When orthorhombic TaScB2 in Pmn21, No. 31 (+0.75% uniaxial strain along [010]) is calculated with GGA-PBEsol, the volume is 11.9 Å³ per atom.

When orthorhombic W2TeO9 in Imma, No. 74 (Imma order with 67% unlike pairs) is calculated with GGA-PBE, the volume is 15.1 Å³ per atom.

When C15 Mo2Zr in Fd-3m, No. 227 is calculated with DFT-LDA, the volume is 17.5 Å³ per atom. Experimentally, Mo2Zr (Fd-3m) has a volume of 17.92 Å³/atom (diffraction).

We ran PET-MAD-S 1.6 (machine-learned potential) on rhombohedral PbSrCl4 in R-3m, No. 166 (+4.5% uniaxial strain along [11-20]) and found that its volume is 29.0 Å³ per atom.